Relaxed structures from a DFT study of interstitial Pt in GeAsSe (Pnna)

They can include metastable forms and reference structures, such as a clean host or a free molecule. Learned potentials proposed many of the starting structures, and made any amorphous part.

A periodic cell (As16Ge16PtSe16, charge +4), relaxed in r2SCAN+rVV10 with forces of up to 0.27 eV/Å left:
49
Lattice="10.1717 0 0 0 10.1885 0 0 0 11.9088" pbc="T T T"
As 9.048 4.99 0.288
Pt 0.412 3.299 0.989
Se 7.318 1.342 1.218
Se 0.461 8.6 1.286
Se 2.209 1.52 1.408
As 7.307 6.764 1.403
As 4.733 4.122 1.539
As 3.046 5.927 1.484
Se 5.453 8.524 1.612
Ge 8.95 2.364 2.611
Ge 1.274 4.804 2.805
Ge 9.054 7.745 2.832
Ge 1.313 10.073 2.932
Ge 6.459 0.041 3.003
Ge 3.673 2.536 3.078
Ge 6.345 5.147 3.067
Ge 3.962 7.444 3.245
Se 7.705 3.613 4.232
Se 0.068 6.246 4.242
As 9.845 0.921 4.422
As 4.724 0.887 4.537
As 8.162 9.3 4.5
Se 2.16 3.529 4.592
As 2.963 9.259 4.553
Se 5.365 6.395 4.817
Se 7.938 6.683 7.192
Se 9.93 3.424 7.25
Se 4.824 3.49 7.614
Se 2.68 6.399 7.588
As 5.521 9.342 7.635
As 2.251 0.883 7.712
As 7.291 0.894 7.666
As 0.503 9.315 7.666
Ge 8.925 5.08 8.537
Ge 6.642 7.634 8.98
Ge 1.047 2.534 9.059
Ge 3.86 5.033 9.122
Ge 6.175 2.401 9.244
Ge 1.59 7.759 9.191
Ge 8.959 10.135 9.238
Ge 3.906 10.181 9.324
As 7.356 4.348 10.317
As 0.32 5.864 10.285
As 5.559 6.075 10.578
Se 9.668 1.736 10.69
As 2.025 4.144 10.652
Se 8.112 8.482 10.665
Se 3.131 8.493 10.812
Se 4.695 1.589 10.894

A periodic cell (As16Ge16PtSe16, charge +2), relaxed in r2SCAN+rVV10 with forces of up to 0.12 eV/Å left:
49
Lattice="10.1717 0 0 0 10.1885 0 0 0 11.9088" pbc="T T T"
Pt 1.409 6.199 0.215
Se 7.186 1.514 1.221
Se 0.379 8.279 1.188
Se 5.388 8.468 1.234
Se 2.196 1.385 1.285
As 8.044 5.748 1.507
As 4.649 4.034 1.576
As 9.891 4.134 1.566
As 2.93 5.727 1.991
Ge 1.35 9.928 2.747
Ge 6.316 10.083 2.702
Ge 8.698 2.366 2.863
Ge 3.54 2.353 2.997
Ge 9.073 7.412 2.958
Ge 4.129 7.576 3.029
Ge 6.385 4.89 3.132
Ge 1.152 4.863 3.441
As 9.784 0.663 4.261
As 7.979 9.154 4.273
As 4.729 0.761 4.419
As 2.973 9.187 4.445
Se 7.325 3.31 4.602
Se 5.536 6.539 4.611
Se 0.258 6.594 4.743
Se 2.158 3.221 4.758
Se 2.985 6.812 7.132
Se 7.851 6.701 7.224
Se 9.874 3.537 7.325
Se 4.675 3.579 7.346
As 0.443 9.614 7.415
As 5.524 9.411 7.537
As 7.246 1.005 7.573
As 2.241 1.124 7.59
Ge 8.702 5.079 8.661
Ge 3.9 5.322 8.723
Ge 1.554 7.892 8.696
Ge 6.086 2.624 9.029
Ge 6.61 7.746 8.97
Ge 8.942 0.135 9.139
Ge 1.038 2.653 9.112
Ge 3.856 0.084 9.152
As 0.299 6.227 9.94
As 2.068 4.622 10.274
As 7.178 4.325 10.426
As 5.48 6.107 10.415
Se 2.879 8.616 10.535
Se 8.133 8.623 10.575
Se 4.694 1.655 10.693
Se 9.766 1.706 10.728

A periodic cell (As16Ge16PtSe16), relaxed in r2SCAN+rVV10 with forces of up to 0.21 eV/Å left:
49
Lattice="10.1717 0 0 0 10.1885 0 0 0 11.9088" pbc="T T T"
Pt 1.314 3.293 0.42
Se 2.483 1.327 1.262
Se 7.22 1.546 1.313
Se 0.387 8.512 1.332
Se 5.46 8.506 1.291
As 4.697 4.168 1.584
As 2.889 5.825 1.555
As 8.031 5.929 1.576
As 9.782 4.179 1.76
Ge 1.265 10.142 2.804
Ge 6.354 10.1 2.79
Ge 3.998 7.577 2.94
Ge 3.667 2.477 3.026
Ge 8.576 2.49 3.025
Ge 9.142 7.587 3.013
Ge 6.334 5.091 3.182
Ge 1.289 5.072 3.283
As 4.722 0.784 4.447
As 9.747 0.843 4.394
As 2.933 9.252 4.393
As 8.01 9.251 4.411
Se 2.153 3.354 4.638
Se 7.167 3.46 4.684
Se 0.369 6.693 4.74
Se 5.411 6.681 4.654
Se 9.743 3.54 7.174
Se 4.747 3.581 7.219
Se 7.908 6.734 7.224
Se 2.945 6.749 7.273
As 2.135 0.911 7.44
As 0.372 9.354 7.409
As 7.214 0.896 7.48
As 5.458 9.334 7.488
Ge 3.846 5.137 8.746
Ge 8.862 5.146 8.675
Ge 0.995 2.584 8.82
Ge 6.145 2.599 8.89
Ge 1.475 7.738 8.871
Ge 6.562 7.691 8.943
Ge 8.905 0.042 9.065
Ge 3.796 0.073 9.072
As 0.347 6.067 10.246
As 2.017 4.288 10.257
As 7.241 4.262 10.332
As 5.492 5.989 10.359
Se 4.696 1.69 10.544
Se 9.815 1.669 10.562
Se 8.018 8.639 10.57
Se 2.856 8.697 10.567

A periodic cell (As16Ge16PtSe16, charge -2), relaxed in r2SCAN+rVV10 with forces of up to 0.12 eV/Å left:
49
Lattice="10.1717 0 0 0 10.1885 0 0 0 11.9088" pbc="T T T"
Pt 1.489 3.258 0.374
Se 2.536 1.304 1.345
As 4.586 4.283 1.253
Se 7.105 1.502 1.427
As 2.78 5.908 1.437
Se 0.348 8.644 1.353
Se 5.433 8.572 1.373
As 8.12 5.952 1.463
As 9.796 4.111 1.652
Ge 1.283 0.001 2.892
Ge 6.274 5.103 2.9
Ge 3.911 7.568 2.917
Ge 8.547 2.509 3.018
Ge 9.146 7.595 2.988
Ge 6.273 10.087 3.004
Ge 3.906 2.508 3.067
Ge 1.302 5.008 3.189
As 9.726 0.9 4.434
Se 5.367 6.572 4.529
As 2.871 9.153 4.48
As 8.051 9.22 4.469
Se 2.149 3.341 4.589
Se 7.095 3.568 4.564
As 4.634 0.66 4.722
Se 0.359 6.619 4.666
Se 9.655 3.61 7.218
Se 3.075 6.673 7.339
Se 7.717 6.718 7.319
As 5.55 9.411 7.271
As 2.117 0.972 7.363
As 7.274 0.957 7.439
Se 4.785 3.626 7.352
As 0.404 9.348 7.35
Ge 8.768 5.206 8.746
Ge 0.966 2.611 8.78
Ge 1.524 7.738 8.8
Ge 3.854 0.072 8.886
Ge 6.212 2.57 8.948
Ge 8.928 0.007 9.028
Ge 3.931 5.137 8.967
Ge 6.354 7.757 9.115
As 1.937 4.33 10.231
As 0.323 6.163 10.225
Se 4.74 1.562 10.507
Se 9.895 1.61 10.539
As 7.315 4.161 10.46
Se 2.907 8.732 10.453
Se 8.15 8.622 10.58
As 5.518 5.823 10.722

A periodic cell (As16Ge16PtSe16, charge -4), relaxed in r2SCAN+rVV10 with forces of up to 0.13 eV/Å left:
49
Lattice="10.1717 0 0 0 10.1885 0 0 0 11.9088" pbc="T T T"
Se 1.796 1.98 0.903
Se 5.405 8.837 0.888
Se 7.348 1.699 1.244
Se 0.506 8.492 1.299
As 9.784 4.328 1.42
As 4.697 4.434 1.485
As 8.005 6.035 1.532
As 3.041 6.216 1.736
Ge 3.67 2.357 2.42
Ge 6.553 10.08 2.529
Ge 1.643 0.028 2.563
Ge 8.82 2.591 2.875
Pt 4.179 10.11 2.872
Ge 9.227 7.606 2.951
Ge 1.366 5 3.067
Ge 6.356 5.126 3.144
Ge 3.767 7.797 3.565
As 10.058 0.864 4.193
As 8.203 9.397 4.25
Se 2.343 3.223 4.345
Se 7.356 3.483 4.562
Se 0.187 6.34 4.643
Se 5.592 6.733 4.717
As 2.204 8.764 5.197
As 3.845 0.497 5.267
As 5.38 9.451 7.084
Se 4.727 3.546 7.25
Se 2.981 6.692 7.238
Se 9.943 3.617 7.337
As 7.26 0.851 7.421
Se 7.927 6.759 7.379
As 0.363 9.331 7.482
As 2.003 0.997 7.585
Ge 6.205 2.557 8.822
Ge 3.816 5.084 8.842
Ge 8.895 5.165 8.796
Ge 3.838 0.026 8.908
Ge 1.528 7.639 8.867
Ge 0.958 2.56 9.128
Ge 6.417 7.763 9.063
Ge 8.832 10.073 9.143
Se 4.759 1.583 10.448
As 7.275 4.165 10.36
As 5.54 5.859 10.418
As 0.436 6.017 10.37
As 2.144 4.212 10.504
Se 2.989 8.63 10.472
Se 9.525 1.634 10.607
Se 8.178 8.414 10.691

A periodic cell (As16Ge16PtSe16, charge -3, net moment 1 μB), relaxed in r2SCAN+rVV10 with forces of up to 0.16 eV/Å left:
49
Lattice="10.1717 0 0 0 10.1885 0 0 0 11.9088" pbc="T T T"
Se 1.789 2.006 0.88
Se 5.428 8.701 1.105
Se 7.311 1.656 1.246
Se 0.49 8.496 1.264
As 9.757 4.329 1.4
As 4.714 4.378 1.486
As 7.995 6.043 1.522
As 3.023 6.142 1.681
Ge 1.582 0.063 2.5
Ge 3.6 2.377 2.48
Ge 6.498 10.15 2.668
Ge 8.792 2.59 2.854
Ge 9.212 7.632 2.934
Pt 4.094 10.148 2.914
Ge 1.321 5.006 3.054
Ge 6.369 5.123 3.138
Ge 3.853 7.723 3.424
As 10.051 0.897 4.181
As 8.221 9.405 4.282
Se 2.295 3.27 4.372
Se 7.357 3.491 4.558
Se 0.212 6.399 4.623
Se 5.591 6.731 4.706
As 2.318 8.845 5.028
As 3.899 0.574 5.346
Se 2.994 6.71 7.229
As 5.419 9.405 7.151
Se 4.726 3.536 7.272
Se 9.941 3.584 7.307
As 7.245 0.876 7.414
Se 7.945 6.743 7.369
As 0.394 9.309 7.488
As 2.052 0.959 7.599
Ge 3.826 5.098 8.837
Ge 8.9 5.131 8.772
Ge 6.194 2.549 8.86
Ge 1.544 7.629 8.877
Ge 6.421 7.719 9.036
Ge 3.865 10.184 8.955
Ge 0.984 2.566 9.094
Ge 8.824 10.115 9.094
As 7.287 4.162 10.367
As 5.544 5.853 10.439
As 0.415 6.015 10.353
Se 4.777 1.552 10.494
As 2.135 4.241 10.482
Se 3.009 8.589 10.499
Se 9.571 1.615 10.586
Se 8.089 8.52 10.66

A periodic cell (As16Ge16PtSe16, charge -1, net moment 1 μB), relaxed in r2SCAN+rVV10 with forces of up to 0.22 eV/Å left:
49
Lattice="10.1717 0 0 0 10.1885 0 0 0 11.9088" pbc="T T T"
Pt 3.508 0.365 1.042
Se 1.661 1.956 0.981
Se 0.453 8.447 1.281
Se 7.23 1.589 1.419
Se 5.251 8.81 1.361
As 4.795 4.232 1.501
As 9.73 4.235 1.54
As 3.015 5.905 1.522
As 8.045 5.985 1.631
Ge 1.47 0.005 2.553
Ge 3.765 2.287 2.706
Ge 8.715 2.543 3.008
Ge 9.248 7.599 3.021
Ge 6.412 10.181 2.998
Ge 1.347 4.976 3.089
Ge 3.954 7.619 3.056
Ge 6.368 5.066 3.184
As 9.964 0.871 4.303
Se 2.317 3.308 4.434
As 8.208 9.301 4.445
As 2.907 9.329 4.484
As 4.722 0.839 4.606
Se 0.473 6.546 4.642
Se 5.485 6.718 4.631
Se 7.341 3.523 4.694
Se 9.872 3.531 7.22
Se 7.925 6.667 7.238
Se 4.672 3.471 7.305
Se 2.938 6.682 7.285
As 7.184 0.847 7.422
As 0.4 9.295 7.423
As 2.13 0.897 7.512
As 5.437 9.277 7.452
Ge 8.875 5.085 8.698
Ge 3.793 5.076 8.805
Ge 6.152 2.512 8.927
Ge 6.536 7.635 8.935
Ge 1.487 7.664 8.908
Ge 1.017 2.558 8.952
Ge 8.866 10.166 8.998
Ge 3.802 0.004 9.092
As 7.248 4.203 10.348
As 0.34 5.998 10.293
As 2.07 4.262 10.404
As 5.496 5.931 10.373
Se 9.659 1.608 10.514
Se 8.011 8.594 10.547
Se 4.689 1.581 10.624
Se 2.868 8.668 10.638

A periodic cell (As16Ge16PtSe16, charge +1, net moment 1 μB), relaxed in r2SCAN+rVV10:
49
Lattice="10.1717 0 0 0 10.1885 0 0 0 11.9088" pbc="T T T"
Pt 1.379 6.248 0.229
Se 7.225 1.529 1.23
Se 2.196 1.45 1.329
Se 0.352 8.396 1.252
Se 5.392 8.505 1.275
As 8.048 5.808 1.534
As 4.661 4.087 1.604
As 9.903 4.199 1.554
As 2.942 5.79 1.964
Ge 6.334 10.124 2.729
Ge 1.318 10.014 2.796
Ge 8.706 2.43 2.88
Ge 3.544 2.421 3.032
Ge 9.071 7.488 2.979
Ge 4.125 7.602 3.064
Ge 6.391 4.939 3.155
Ge 1.177 4.925 3.421
As 9.756 0.735 4.326
As 7.973 9.202 4.334
As 4.712 0.783 4.42
As 2.954 9.21 4.468
Se 7.31 3.345 4.619
Se 5.551 6.576 4.648
Se 0.273 6.64 4.74
Se 2.133 3.27 4.776
Se 3.026 6.779 7.138
Se 9.79 3.477 7.243
Se 7.865 6.677 7.22
Se 4.708 3.535 7.335
As 0.425 9.521 7.383
As 2.234 1.023 7.498
As 5.526 9.373 7.542
As 7.243 0.975 7.551
Ge 8.721 5.034 8.642
Ge 3.857 5.237 8.734
Ge 1.53 7.798 8.677
Ge 1.08 2.637 8.961
Ge 6.095 2.577 9.026
Ge 6.611 7.702 8.968
Ge 3.819 0.038 9.129
Ge 8.95 0.089 9.103
As 0.319 6.128 9.953
As 2.097 4.49 10.324
As 7.191 4.287 10.413
As 5.475 6.052 10.392
Se 2.83 8.569 10.517
Se 9.849 1.669 10.624
Se 8.116 8.615 10.568
Se 4.696 1.59 10.678

A periodic cell (As16Ge16PtSe16, charge +3, net moment 1 μB), relaxed in r2SCAN+rVV10 with forces of up to 0.14 eV/Å left:
49
Lattice="10.1717 0 0 0 10.1885 0 0 0 11.9088" pbc="T T T"
As 9.154 4.965 0.374
Pt 0.528 3.355 1.177
Se 7.371 1.398 1.254
Se 0.509 8.592 1.319
As 7.484 6.654 1.364
Se 2.267 1.51 1.453
As 3.106 5.918 1.506
Se 5.48 8.565 1.541
As 4.777 4.098 1.555
Ge 9.004 2.377 2.696
Ge 1.357 4.878 2.931
Ge 9.116 7.711 2.858
Ge 6.477 0.025 2.968
Ge 6.429 5.128 3.049
Ge 1.356 10.066 2.966
Ge 3.715 2.535 3.126
Ge 4.06 7.495 3.187
Se 7.767 3.647 4.302
Se 0.141 6.31 4.358
As 4.771 0.862 4.549
As 9.86 0.867 4.459
As 8.156 9.269 4.493
As 3.019 9.238 4.567
Se 2.247 3.554 4.675
Se 5.47 6.446 4.765
Se 7.944 6.631 7.231
Se 9.893 3.444 7.321
Se 4.617 3.482 7.499
Se 2.595 6.447 7.541
As 7.21 0.886 7.567
As 0.432 9.334 7.613
As 5.466 9.309 7.576
As 2.185 0.898 7.661
Ge 8.828 5.031 8.664
Ge 6.593 7.622 8.944
Ge 3.772 5.051 9.043
Ge 1.022 2.511 9.097
Ge 6.075 2.455 9.077
Ge 1.493 7.78 9.162
Ge 3.848 10.168 9.248
Ge 8.876 10.186 9.162
As 0.288 5.876 10.334
As 7.198 4.262 10.361
As 5.488 6.049 10.496
Se 8.047 8.527 10.604
Se 9.697 1.628 10.706
As 2.007 4.156 10.656
Se 4.699 1.565 10.779
Se 3.027 8.55 10.771

A periodic cell (As16Ge16PtSe16, charge +5, net moment 1 μB), relaxed in r2SCAN+rVV10 with forces of up to 0.22 eV/Å left:
49
Lattice="10.1717 0 0 0 10.1885 0 0 0 11.9088" pbc="T T T"
As 9.054 4.971 0.255
Pt 0.444 3.246 0.905
Se 7.219 1.451 1.315
As 7.255 6.806 1.338
Se 2.23 1.459 1.38
Se 0.535 8.473 1.391
As 3.053 5.939 1.518
As 4.731 4.107 1.554
Se 5.426 8.554 1.616
Ge 9.019 2.347 2.56
Ge 1.285 4.717 2.722
Ge 8.969 7.745 2.817
Ge 6.334 5.218 3.03
Ge 1.322 10.069 2.962
Ge 6.438 0.031 3.053
Ge 3.66 2.501 3.075
Ge 3.971 7.461 3.281
Se 7.924 3.852 4.17
Se 10.034 6.035 4.168
As 9.839 0.932 4.426
As 8.166 9.299 4.526
As 4.702 0.883 4.576
Se 2.12 3.494 4.567
As 2.961 9.263 4.598
Se 5.414 6.431 4.83
Se 9.929 3.426 7.241
Se 7.959 6.728 7.221
Se 4.833 3.493 7.599
Se 2.674 6.385 7.596
As 2.255 0.881 7.713
As 7.301 0.888 7.674
As 0.508 9.314 7.676
As 5.524 9.341 7.665
Ge 8.932 5.087 8.527
Ge 1.044 2.534 9.042
Ge 6.649 7.648 9.018
Ge 3.877 5.031 9.11
Ge 6.178 2.404 9.232
Ge 1.596 7.757 9.196
Ge 8.969 10.13 9.249
Ge 3.901 0 9.34
As 7.36 4.351 10.294
As 0.328 5.854 10.275
As 2.027 4.131 10.638
As 5.56 6.067 10.586
Se 9.626 1.789 10.669
Se 8.13 8.496 10.697
Se 3.123 8.497 10.825
Se 4.701 1.605 10.893

A periodic cell (As16Ge16PtSe16, charge +6), relaxed in r2SCAN+rVV10 with forces of up to 0.17 eV/Å left:
49
Lattice="10.1717 0 0 0 10.1885 0 0 0 11.9088" pbc="T T T"
As 9.065 4.958 0.224
Pt 0.473 3.19 0.827
As 7.194 6.86 1.283
Se 2.251 1.396 1.363
Se 7.13 1.563 1.437
As 3.08 5.954 1.526
Se 0.591 8.364 1.51
As 4.74 4.085 1.565
Se 5.398 8.601 1.631
Ge 9.1 2.287 2.496
Ge 1.33 4.631 2.623
Ge 8.871 7.801 2.781
Ge 6.299 5.303 3.003
Ge 1.339 10.058 3.006
Ge 6.408 0.04 3.121
Ge 3.651 2.466 3.077
Ge 3.97 7.478 3.314
Se 8.158 4.109 4.084
Se 9.842 5.853 4.064
As 9.838 0.942 4.441
Se 2.091 3.48 4.541
As 4.677 0.891 4.638
As 8.162 9.309 4.564
As 2.959 9.26 4.66
Se 5.438 6.467 4.856
Se 9.916 3.419 7.224
Se 7.98 6.765 7.233
Se 4.839 3.483 7.595
Se 2.659 6.364 7.603
As 2.261 0.87 7.719
As 7.309 0.876 7.69
As 0.517 9.303 7.68
As 5.519 9.342 7.685
Ge 8.936 5.093 8.509
Ge 1.035 2.529 9.017
Ge 6.653 7.656 9.034
Ge 3.892 5.024 9.097
Ge 6.186 2.402 9.232
Ge 1.601 7.75 9.204
Ge 8.984 10.111 9.255
Ge 3.901 0.003 9.362
As 7.367 4.354 10.274
As 0.335 5.841 10.26
Se 9.587 1.822 10.644
As 2.022 4.11 10.621
As 5.56 6.061 10.58
Se 8.145 8.493 10.714
Se 3.119 8.49 10.836
Se 4.714 1.614 10.902

A periodic cell (As16Ge16PtSe16, charge -4), relaxed in r2SCAN+rVV10 with forces of up to 0.16 eV/Å left:
49
Lattice="10.1717 0 0 0 10.1885 0 0 0 11.9088" pbc="T T T"
Pt 1.306 6.006 0.19
Se 6.633 2.217 0.715
As 9.914 4.522 1.413
Se 5.567 8.746 1.373
As 4.556 4.195 1.503
As 8.081 6.136 1.518
Se 1.995 1.598 1.675
Se 0.336 8.735 1.712
As 2.861 5.931 1.993
Ge 8.526 2.079 2.257
Ge 6.659 0.184 2.861
Ge 6.403 5.021 2.944
Ge 4.134 7.803 2.989
Ge 3.63 2.56 3.114
Ge 9.032 7.632 3.217
Ge 1.175 0.065 3.338
Ge 1.133 4.984 3.434
Se 7.499 3.362 4.205
As 4.883 0.952 4.478
Se 5.472 6.538 4.53
As 3.156 9.382 4.593
As 7.827 9.083 4.734
Se 2.255 3.468 4.863
Se 0.222 6.583 4.882
As 9.575 0.652 4.988
As 0.439 9.437 7.044
As 2.281 0.913 7.141
Se 9.707 3.419 7.082
Se 7.958 6.718 7.192
Se 4.989 3.64 7.329
Se 3.09 6.806 7.314
As 5.513 9.28 7.531
As 7.138 0.922 7.566
Ge 1.175 2.534 8.578
Ge 8.652 4.915 8.637
Ge 9.025 0.001 8.831
Ge 3.933 5.181 8.795
Ge 6.656 7.62 8.97
Ge 1.599 7.9 8.974
Ge 3.565 9.908 8.961
Ge 6.037 2.465 9.137
As 0.435 5.839 9.832
As 2.156 4.148 10.152
Se 10.057 1.509 10.342
Se 4.315 1.48 10.435
Se 8.294 8.589 10.435
As 5.587 5.937 10.478
As 7.266 4.049 10.624
Se 2.782 7.758 11.076

A periodic cell (As16Ge16PtSe16), relaxed in r2SCAN+rVV10:
49
Lattice="10.1717 0 0 0 10.1885 0 0 0 11.9088" pbc="T T T"
Pt 1.177 6.934 0.418
Se 7.28 1.622 1.324
Se 5.489 8.617 1.291
Se 0.044 8.883 1.26
Se 2.155 1.639 1.371
As 8.08 5.956 1.533
As 4.703 4.205 1.563
As 9.863 4.271 1.58
As 2.947 5.963 1.696
Ge 6.354 0.037 2.805
Ge 1.251 0.039 2.853
Ge 3.583 2.579 3.028
Ge 8.716 2.573 2.981
Ge 4.113 7.668 2.98
Ge 9.049 7.676 2.998
Ge 6.392 5.092 3.132
Ge 1.277 5.107 3.267
As 4.683 0.89 4.423
As 2.947 9.294 4.391
As 7.985 9.348 4.449
As 9.767 0.921 4.47
Se 7.291 3.522 4.643
Se 5.531 6.712 4.633
Se 0.395 6.821 4.621
Se 2.201 3.51 4.742
Se 2.967 6.639 7.143
Se 4.824 3.457 7.234
Se 9.776 3.475 7.249
Se 8.026 6.662 7.288
As 2.169 0.835 7.428
As 0.397 9.283 7.43
As 7.275 0.894 7.505
As 5.526 9.325 7.45
Ge 3.853 5.056 8.662
Ge 8.868 5.04 8.777
Ge 1.552 7.605 8.788
Ge 1.074 2.486 8.86
Ge 6.574 7.643 8.901
Ge 6.157 2.519 8.977
Ge 3.828 10.153 9.055
Ge 8.93 10.153 9.087
As 0.52 5.921 10.237
As 2.196 4.155 10.252
As 5.43 5.991 10.311
As 7.176 4.261 10.399
Se 2.901 8.528 10.528
Se 4.695 1.551 10.585
Se 9.851 1.565 10.564
Se 7.954 8.61 10.578

A periodic cell (As16Ge16PtSe16, charge +4), relaxed in HSE06 with forces of up to 0.11 eV/Å left:
49
Lattice="10.1717 0 0 0 10.1885 0 0 0 11.9088" pbc="T T T"
As 9.049 4.995 0.259
Pt 0.421 3.278 0.979
Se 7.32 1.348 1.224
Se 0.469 8.6 1.304
Se 2.209 1.532 1.418
As 7.314 6.769 1.381
As 3.056 5.908 1.484
As 4.731 4.111 1.56
Se 5.475 8.498 1.629
Ge 8.948 2.368 2.603
Ge 1.277 4.79 2.799
Ge 9.051 7.751 2.822
Ge 1.312 10.083 2.925
Ge 6.466 0.033 2.992
Ge 3.659 2.533 3.089
Ge 6.353 5.161 3.053
Ge 3.97 7.434 3.233
Se 7.736 3.642 4.2
Se 0.055 6.228 4.206
As 9.829 0.915 4.396
As 4.71 0.856 4.511
As 2.963 9.253 4.525
As 8.162 9.3 4.489
Se 2.132 3.516 4.58
Se 5.375 6.399 4.8
Se 7.929 6.688 7.21
Se 9.922 3.42 7.258
Se 4.824 3.507 7.641
Se 2.652 6.383 7.631
As 2.247 0.883 7.725
As 7.289 0.908 7.696
As 0.504 9.329 7.7
As 5.534 9.361 7.673
Ge 8.925 5.078 8.534
Ge 6.653 7.64 8.996
Ge 1.036 2.534 9.054
Ge 3.855 5.034 9.141
Ge 1.59 7.764 9.215
Ge 3.901 0.001 9.333
Ge 6.165 2.409 9.26
Ge 8.952 10.15 9.252
As 7.354 4.365 10.299
As 0.334 5.83 10.268
As 2.031 4.125 10.639
As 5.562 6.083 10.579
Se 9.662 1.754 10.673
Se 8.131 8.477 10.656
Se 3.132 8.507 10.817
Se 4.691 1.591 10.896

A periodic cell (As16Ge16PtSe16, charge +3, net moment 1 μB), relaxed in HSE06:
49
Lattice="10.1717 0 0 0 10.1885 0 0 0 11.9088" pbc="T T T"
As 9.168 4.978 0.372
Pt 0.546 3.352 1.157
Se 7.383 1.424 1.26
As 7.515 6.656 1.322
Se 0.546 8.574 1.343
Se 2.258 1.531 1.475
As 3.122 5.91 1.516
Se 5.508 8.56 1.546
As 4.779 4.095 1.575
Ge 9.025 2.389 2.675
Ge 9.124 7.719 2.846
Ge 6.488 0.031 2.95
Ge 1.365 4.878 2.929
Ge 6.448 5.146 3.02
Ge 1.367 10.07 2.965
Ge 3.705 2.541 3.137
Ge 4.088 7.504 3.17
Se 7.801 3.666 4.254
Se 0.14 6.304 4.33
As 9.855 0.87 4.428
As 4.766 0.844 4.526
As 3.037 9.239 4.549
As 8.163 9.279 4.468
Se 2.216 3.539 4.663
Se 5.51 6.466 4.732
Se 7.939 6.641 7.246
Se 9.876 3.438 7.329
Se 4.579 3.474 7.519
As 7.197 0.906 7.602
Se 2.54 6.414 7.585
As 5.477 9.326 7.608
As 2.17 0.881 7.687
As 0.418 9.332 7.66
Ge 8.812 5.024 8.662
Ge 6.598 7.62 8.955
Ge 1.002 2.505 9.089
Ge 6.049 2.47 9.091
Ge 3.751 5.038 9.062
Ge 8.857 0.006 9.188
Ge 1.483 7.772 9.198
Ge 3.843 10.167 9.261
As 0.281 5.841 10.328
As 7.194 4.266 10.352
As 5.488 6.038 10.482
As 1.997 4.134 10.644
Se 8.052 8.511 10.602
Se 9.674 1.647 10.692
Se 4.681 1.571 10.783
Se 3.038 8.537 10.772

A periodic cell (As16Ge16PtSe16, charge +2), relaxed in HSE06:
49
Lattice="10.1717 0 0 0 10.1885 0 0 0 11.9088" pbc="T T T"
Pt 1.43 6.201 0.198
Se 7.173 1.514 1.239
Se 0.376 8.257 1.186
Se 5.394 8.458 1.245
Se 2.196 1.382 1.289
As 8.054 5.707 1.529
As 4.648 4.027 1.588
As 9.874 4.08 1.603
As 2.928 5.715 1.989
Ge 1.363 9.906 2.72
Ge 6.323 10.067 2.701
Ge 8.675 2.343 2.883
Ge 9.088 7.389 2.947
Ge 3.535 2.343 2.996
Ge 4.14 7.554 3.022
Ge 6.386 4.869 3.142
Ge 1.158 4.844 3.432
As 9.792 0.627 4.229
As 7.992 9.133 4.252
As 4.72 0.731 4.393
As 2.978 9.166 4.415
Se 7.301 3.274 4.601
Se 5.554 6.532 4.596
Se 2.155 3.202 4.749
Se 0.279 6.586 4.714
Se 2.998 6.838 7.148
Se 7.866 6.72 7.231
Se 9.854 3.546 7.361
Se 4.663 3.586 7.361
As 0.443 9.642 7.447
As 7.238 1.033 7.588
As 2.225 1.151 7.625
As 5.532 9.445 7.567
Ge 8.701 5.107 8.676
Ge 3.905 5.335 8.715
Ge 1.576 7.917 8.703
Ge 6.072 2.642 9.031
Ge 6.617 7.757 8.962
Ge 8.929 0.152 9.144
Ge 1.012 2.663 9.132
Ge 3.854 0.11 9.161
As 0.305 6.265 9.938
As 2.052 4.656 10.221
As 7.164 4.348 10.413
As 5.48 6.127 10.397
Se 2.905 8.625 10.522
Se 8.14 8.629 10.554
Se 4.693 1.675 10.692
Se 9.744 1.715 10.73

A periodic cell (As16Ge16PtSe16, charge +1, net moment 1 μB), relaxed in HSE06:
49
Lattice="10.1717 0 0 0 10.1885 0 0 0 11.9088" pbc="T T T"
Pt 1.403 6.246 0.229
Se 0.356 8.383 1.244
Se 2.18 1.452 1.34
Se 7.209 1.533 1.255
Se 5.41 8.491 1.281
As 8.067 5.784 1.547
As 4.662 4.079 1.626
As 9.892 4.157 1.597
As 2.958 5.781 1.975
Ge 6.335 10.111 2.729
Ge 1.32 9.994 2.779
Ge 8.69 2.409 2.897
Ge 3.54 2.404 3.033
Ge 9.092 7.48 2.964
Ge 4.136 7.6 3.056
Ge 6.396 4.943 3.158
Ge 1.191 4.916 3.42
As 9.765 0.711 4.307
As 7.988 9.194 4.309
As 4.712 0.764 4.405
As 2.958 9.211 4.444
Se 7.294 3.333 4.604
Se 5.571 6.595 4.629
Se 0.286 6.638 4.716
Se 2.142 3.262 4.765
Se 3.019 6.777 7.147
Se 7.879 6.693 7.239
Se 9.776 3.483 7.271
Se 4.69 3.538 7.352
As 0.419 9.522 7.399
As 2.21 1.023 7.519
As 5.524 9.394 7.548
As 7.234 0.979 7.574
Ge 8.729 5.056 8.658
Ge 3.855 5.247 8.735
Ge 1.552 7.812 8.684
Ge 1.048 2.631 8.977
Ge 6.08 2.587 9.027
Ge 6.607 7.718 8.959
Ge 3.821 0.059 9.12
Ge 8.944 0.089 9.104
As 0.331 6.155 9.958
As 2.078 4.503 10.292
As 7.176 4.304 10.394
As 5.478 6.069 10.372
Se 2.865 8.584 10.498
Se 8.112 8.615 10.549
Se 9.822 1.663 10.626
Se 4.676 1.614 10.665
